Calculated properties

BaLa2Th(BO3)4 [P-1], temperature: 300 | Boltzmann equation in r2SCAN | lattice thermal conductivity (κxx + κyy + κzz)/3 at 300 K (r2SCAN, BTE) 1.10 W/(m K) | lattice contribution to the thermal conductivity along the least conducting axis at 300 K, calculated by solving the BTE with the r²SCAN functional 0.88 W/(m K) | ratio of maximum to minimum directional lattice thermal conductivity at 300 K from the Boltzmann transport equation with the r2SCAN functional 1.41 | mean relative phonon linewidth at 300 K (r2SCAN) 4.7 % | proportion of κL due to wave-like phonon tunnelling at 300 K (Boltzmann equation, r2SCAN) 42.01 %
ZnAl₄P₄S [P3m1, #156], temperature: 300, grain: 20 | Boltzmann equation in r2SCAN | lattice thermal conductivity (κxx + κyy + κzz)/3 at 300 K (r2SCAN, BTE) 27.56 W/(m K) | lattice contribution to the thermal conductivity along the least conducting axis at 300 K, calculated by solving the BTE with the r²SCAN functional 15.39 W/(m K) | ratio of maximum to minimum directional lattice thermal conductivity at 300 K from the Boltzmann transport equation with the r2SCAN functional 2.19 | mean phonon Γ/ω at 300 K (r2SCAN BTE) 0.70 % | proportion of κL due to wave-like phonon tunnelling at 300 K (Boltzmann equation, r2SCAN) 0.84 % | average lattice thermal conductivity at 300 K for a grain size of 20 nm (BTE, r2SCAN) 6.26 W/(m K)
NaReN₂ [P6₃/mmc, #194], temperature: 300 | Boltzmann equation in r2SCAN | lattice thermal conductivity (κxx + κyy + κzz)/3 at 300 K (r2SCAN, BTE) 69.90 W/(m K) | r2SCAN phonon thermal conductivity κph in the direction of poorest heat conduction at 300 K 8.95 W/(m K) | maximum-to-minimum directional phonon thermal conductivity ratio at 300 K from the r²SCAN functional 11.2 | mean relative phonon linewidth at 300 K (r2SCAN) 0.5 % | proportion of κL due to wave-like phonon tunnelling at 300 K (Boltzmann equation, r2SCAN) 0.10 %
CaCdSi [F-43m], temperature: 300 | Boltzmann equation in r2SCAN+rVV10 | lattice thermal conductivity (κxx + κyy + κzz)/3 at 300 K (r2SCAN, BTE) 4.38 W/(m K) | lattice contribution to the thermal conductivity along the least conducting axis at 300 K, calculated by solving the BTE with the r²SCAN functional 4.38 W/(m K) | ratio of maximum to minimum directional lattice thermal conductivity at 300 K from the Boltzmann transport equation with the r2SCAN functional 1.00 | mean relative phonon linewidth at 300 K (dispersion-corrected r2SCAN) 2.8 % | proportion of κL due to wave-like phonon tunnelling at 300 K (Boltzmann equation, r2SCAN) 1.60 %
ZrSnO₄ [Pmmm, #47], temperature: 300 | Boltzmann equation in r2SCAN | lattice thermal conductivity (κxx + κyy + κzz)/3 at 300 K (r2SCAN, BTE) 23.63 W/(m K) | r2SCAN phonon thermal conductivity κph in the direction of poorest heat conduction at 300 K 20.1 W/(m K) | ratio of maximum to minimum directional lattice thermal conductivity at 300 K from the Boltzmann transport equation with the r2SCAN functional 1.51 | mean phonon Γ/ω at 300 K (r2SCAN BTE) 1.34 % | proportion of κL due to wave-like phonon tunnelling at 300 K (Boltzmann equation, r2SCAN) 2.10 %
TiGe₃O₈ [Pmmm, #47], temperature: 300 | Boltzmann equation in r2SCAN | lattice thermal conductivity (κxx + κyy + κzz)/3 at 300 K (r2SCAN, BTE) 26.17 W/(m K) | r2SCAN phonon thermal conductivity κph in the direction of poorest heat conduction at 300 K 18.6 W/(m K) | ratio of maximum to minimum directional lattice thermal conductivity at 300 K from the Boltzmann transport equation with the r2SCAN functional 2.07 | mean phonon Γ/ω at 300 K (r2SCAN BTE) 1.40 % | proportion of κL due to wave-like phonon tunnelling at 300 K (Boltzmann equation, r2SCAN) 2.00 %
Zn₂GeS₄ [I-42m, #121], temperature: 300 | Boltzmann equation in r2SCAN | lattice thermal conductivity (κxx + κyy + κzz)/3 at 300 K (r2SCAN, BTE) 12.42 W/(m K) | r2SCAN phonon thermal conductivity κph in the direction of poorest heat conduction at 300 K 10.3 W/(m K) | ratio of maximum to minimum directional lattice thermal conductivity at 300 K from the Boltzmann transport equation with the r2SCAN functional 1.62 | mean phonon Γ/ω at 300 K (r2SCAN BTE) 1.40 % | proportion of κL due to wave-like phonon tunnelling at 300 K (Boltzmann equation, r2SCAN) 1.00 %
Bi₆TeO₁₂ [R-3, #148], temperature: 300 | Boltzmann equation in r2SCAN+rVV10 | lattice thermal conductivity (κxx + κyy + κzz)/3 at 300 K (r2SCAN, BTE) 2.48 W/(m K) | lattice contribution to the thermal conductivity along the least conducting axis at 300 K, calculated by solving the BTE with the r²SCAN functional 2.01 W/(m K) | ratio of maximum to minimum directional lattice thermal conductivity at 300 K from the Boltzmann transport equation with the r2SCAN functional 1.71 | mean phonon Γ/ω at 300 K (r2SCAN BTE) 3.44 % | proportion of κL due to wave-like phonon tunnelling at 300 K (Boltzmann equation, r2SCAN) 15.51 %
CaCd₂Sb₂ [P-3m1, #164], temperature: 300 | Boltzmann equation in r2SCAN+rVV10 | lattice thermal conductivity (κxx + κyy + κzz)/3 at 300 K (r2SCAN, BTE) 2.20 W/(m K) | lattice contribution to the thermal conductivity along the least conducting axis at 300 K, calculated by solving the BTE with the r²SCAN functional 1.80 W/(m K) | ratio of maximum to minimum directional lattice thermal conductivity at 300 K from the Boltzmann transport equation with the r2SCAN functional 1.33 | mean phonon Γ/ω at 300 K (r2SCAN BTE) 3.64 % | proportion of κL due to wave-like phonon tunnelling at 300 K (Boltzmann equation, r2SCAN) 6.12 %; vs measured: thermal conductivity 1.06 W/(m K) (295 K, less the electrons' part, measured total less a negligible Wiedemann-Franz part)
ZrI₂ [P6₃/mmc, #194], temperature: 300 | Boltzmann equation in r2SCAN+rVV10 (remark: relaxed again to a volume 9% larger than its try's) | lattice thermal conductivity (κxx + κyy + κzz)/3 at 300 K (r2SCAN, BTE) 9.74 W/(m K) | lattice contribution to the thermal conductivity along the least conducting axis at 300 K, calculated by solving the BTE with the r²SCAN functional 1.42 W/(m K) | ratio of maximum to minimum directional lattice thermal conductivity at 300 K from the Boltzmann transport equation with the r2SCAN functional 9.78 | mean phonon Γ/ω at 300 K (r2SCAN BTE) 0.63 % | proportion of κL due to wave-like phonon tunnelling at 300 K (Boltzmann equation, r2SCAN) 0.20 %
MgCd₇Te₁₆ [R-3, #148], temperature: 300 | Boltzmann equation in r2SCAN+rVV10 | lattice thermal conductivity (κxx + κyy + κzz)/3 at 300 K (r2SCAN, BTE) 0.71 W/(m K) | lattice contribution to the thermal conductivity along the least conducting axis at 300 K, calculated by solving the BTE with the r²SCAN functional 0.69 W/(m K) | ratio of maximum to minimum directional lattice thermal conductivity at 300 K from the Boltzmann transport equation with the r2SCAN functional 1.07 | mean phonon Γ/ω at 300 K (r2SCAN BTE) 6.15 % | proportion of κL due to wave-like phonon tunnelling at 300 K (Boltzmann equation, r2SCAN) 29.14 %
Ag₂V₂Te₃ [P6₃/mmc, #194], temperature: 300 | Boltzmann equation in r2SCAN (remark: without scattering by spins) | lattice thermal conductivity (κxx + κyy + κzz)/3 at 300 K (r2SCAN, BTE) 0.74 W/(m K) | lattice contribution to the thermal conductivity along the least conducting axis at 300 K, calculated by solving the BTE with the r²SCAN functional 0.72 W/(m K) | ratio of maximum to minimum directional lattice thermal conductivity at 300 K from the Boltzmann transport equation with the r2SCAN functional 1.08
P₂S₃ [P2/c, #13], temperature: 300 | Boltzmann equation in r2SCAN+rVV10 | lattice thermal conductivity (κxx + κyy + κzz)/3 at 300 K (r2SCAN, BTE) 4.12 W/(m K) | lattice contribution to the thermal conductivity along the least conducting axis at 300 K, calculated by solving the BTE with the r²SCAN functional 0.67 W/(m K) | ratio of the largest to the smallest principal lattice thermal conductivity at 300 K in r2SCAN with van der Waals interactions 12.2 | mean relative phonon linewidth at 300 K (dispersion-corrected r2SCAN) 1.1 % | proportion of κL due to wave-like phonon tunnelling at 300 K (Boltzmann equation, r2SCAN) 6.00 %
Mg₂HgZnSb₄ [P2₁, #4], temperature: 300 | Boltzmann equation in r2SCAN | lattice thermal conductivity (κxx + κyy + κzz)/3 at 300 K (r2SCAN, BTE) 0.63 W/(m K) | lattice contribution to the thermal conductivity along the least conducting axis at 300 K, calculated by solving the BTE with the r²SCAN functional 0.58 W/(m K) | ratio of maximum to minimum directional lattice thermal conductivity at 300 K from the Boltzmann transport equation with the r2SCAN functional 1.19 | mean phonon Γ/ω at 300 K (r2SCAN BTE) 4.90 % | proportion of κL due to wave-like phonon tunnelling at 300 K (Boltzmann equation, r2SCAN) 18.89 %
CuPN2 [I-42d], temperature: 300 | Boltzmann equation in r2SCAN | lattice thermal conductivity (κxx + κyy + κzz)/3 at 300 K (r2SCAN, BTE) 15.09 W/(m K) | r2SCAN phonon thermal conductivity κph in the direction of poorest heat conduction at 300 K 14.1 W/(m K) | ratio of maximum to minimum directional lattice thermal conductivity at 300 K from the Boltzmann transport equation with the r2SCAN functional 1.21 | mean phonon Γ/ω at 300 K (r2SCAN BTE) 2.36 % | proportion of κL due to wave-like phonon tunnelling at 300 K (Boltzmann equation, r2SCAN) 2.13 %
ZnSb₂ [P4₁2₁2, #92], temperature: 300 | Boltzmann equation in r2SCAN | lattice thermal conductivity (κxx + κyy + κzz)/3 at 300 K (r2SCAN, BTE) 6.43 W/(m K) | lattice contribution to the thermal conductivity along the least conducting axis at 300 K, calculated by solving the BTE with the r²SCAN functional 5.12 W/(m K) | ratio of maximum to minimum directional lattice thermal conductivity at 300 K from the Boltzmann transport equation with the r2SCAN functional 1.39 | mean phonon Γ/ω at 300 K (r2SCAN BTE) 0.78 % | proportion of κL due to wave-like phonon tunnelling at 300 K (Boltzmann equation, r2SCAN) 1.51 %
GeSi₃C₄ [Pmn2₁, #31], temperature: 300, grain: 20 | Boltzmann equation in r2SCAN | lattice thermal conductivity (κxx + κyy + κzz)/3 at 300 K (r2SCAN, BTE) 197.57 W/(m K) | lattice contribution to the thermal conductivity along the least conducting axis at 300 K, calculated by solving the BTE with the r²SCAN functional 185.00 W/(m K) | ratio of maximum to minimum directional lattice thermal conductivity at 300 K from the Boltzmann transport equation with the r2SCAN functional 1.12 | mean phonon Γ/ω at 300 K (r2SCAN BTE) 0.17 % | proportion of κL due to wave-like phonon tunnelling at 300 K (Boltzmann equation, r2SCAN) 0.07 % | r²SCAN κl,avg at T = 300 K and grain size d = 20 nm 13.2 W/(m K)
CuAuGaAlTe₄ [I-4, #82], temperature: 300 | Boltzmann equation in r2SCAN | lattice thermal conductivity (κxx + κyy + κzz)/3 at 300 K (r2SCAN, BTE) 1.40 W/(m K) | lattice contribution to the thermal conductivity along the least conducting axis at 300 K, calculated by solving the BTE with the r²SCAN functional 1.18 W/(m K) | ratio of maximum to minimum directional lattice thermal conductivity at 300 K from the Boltzmann transport equation with the r2SCAN functional 1.28 | mean phonon Γ/ω at 300 K (r2SCAN BTE) 3.79 % | proportion of κL due to wave-like phonon tunnelling at 300 K (Boltzmann equation, r2SCAN) 6.66 %
Sr₃WO₆ [R-3c, #167], temperature: 300 | Boltzmann equation in r2SCAN | lattice thermal conductivity (κxx + κyy + κzz)/3 at 300 K (r2SCAN, BTE) 4.12 W/(m K) | lattice contribution to the thermal conductivity along the least conducting axis at 300 K, calculated by solving the BTE with the r²SCAN functional 3.85 W/(m K) | ratio of maximum to minimum directional lattice thermal conductivity at 300 K from the Boltzmann transport equation with the r2SCAN functional 1.11 | mean phonon Γ/ω at 300 K (r2SCAN BTE) 2.28 % | proportion of κL due to wave-like phonon tunnelling at 300 K (Boltzmann equation, r2SCAN) 9.42 %
AuScO₂ [R-3m, #166], temperature: 300 | Boltzmann equation in r2SCAN | lattice thermal conductivity (κxx + κyy + κzz)/3 at 300 K (r2SCAN, BTE) 17.51 W/(m K) | lattice contribution to the thermal conductivity along the least conducting axis at 300 K, calculated by solving the BTE with the r²SCAN functional 15.44 W/(m K) | ratio of maximum to minimum directional lattice thermal conductivity at 300 K from the Boltzmann transport equation with the r2SCAN functional 1.40 | mean phonon Γ/ω at 300 K (r2SCAN BTE) 1.60 % | proportion of κL due to wave-like phonon tunnelling at 300 K (Boltzmann equation, r2SCAN) 1.00 %
Ag₂B₄O₇ [Fdd2, #43], temperature: 300 | Boltzmann equation in r2SCAN | lattice thermal conductivity (κxx + κyy + κzz)/3 at 300 K (r2SCAN, BTE) 0.96 W/(m K) | lattice contribution to the thermal conductivity along the least conducting axis at 300 K, calculated by solving the BTE with the r²SCAN functional 0.65 W/(m K) | ratio of maximum to minimum directional lattice thermal conductivity at 300 K from the Boltzmann transport equation with the r2SCAN functional 1.84 | mean relative phonon linewidth at 300 K (r2SCAN) 7.5 % | r2SCAN coherence fraction κC/(κP + κC) at 300 K 65 %
Rb₂ZnAlAs₂Br [I-4m2, #119], temperature: 300 | Boltzmann equation in r2SCAN | lattice thermal conductivity (κxx + κyy + κzz)/3 at 300 K (r2SCAN, BTE) 1.44 W/(m K) | lattice contribution to the thermal conductivity along the least conducting axis at 300 K, calculated by solving the BTE with the r²SCAN functional 0.54 W/(m K) | ratio of maximum to minimum directional lattice thermal conductivity at 300 K from the Boltzmann transport equation with the r2SCAN functional 3.51 | mean relative phonon linewidth at 300 K (r2SCAN) 2.6 % | proportion of κL due to wave-like phonon tunnelling at 300 K (Boltzmann equation, r2SCAN) 8.54 %
LiZn₂GaO₄ [I-42m, #121], temperature: 300, grain: 20 | Boltzmann equation in r2SCAN | lattice thermal conductivity (κxx + κyy + κzz)/3 at 300 K (r2SCAN, BTE) 24.35 W/(m K) | lattice contribution to the thermal conductivity along the least conducting axis at 300 K, calculated by solving the BTE with the r²SCAN functional 22.24 W/(m K) | ratio of maximum to minimum directional lattice thermal conductivity at 300 K from the Boltzmann transport equation with the r2SCAN functional 1.28 | mean phonon Γ/ω at 300 K (r2SCAN BTE) 1.06 % | proportion of κL due to wave-like phonon tunnelling at 300 K (Boltzmann equation, r2SCAN) 0.69 % | r²SCAN κl,avg at T = 300 K and grain size d = 20 nm 5.6 W/(m K)
cubic antiperovskite Na₃HTe, temperature: 300 | Boltzmann equation in r2SCAN | lattice thermal conductivity (κxx + κyy + κzz)/3 at 300 K (r2SCAN, BTE) 1.60 W/(m K) | lattice contribution to the thermal conductivity along the least conducting axis at 300 K, calculated by solving the BTE with the r²SCAN functional 1.60 W/(m K) | ratio of maximum to minimum directional lattice thermal conductivity at 300 K from the Boltzmann transport equation with the r2SCAN functional 1.00 | mean phonon Γ/ω at 300 K (r2SCAN BTE) 4.50 % | proportion of κL due to wave-like phonon tunnelling at 300 K (Boltzmann equation, r2SCAN) 11.00 %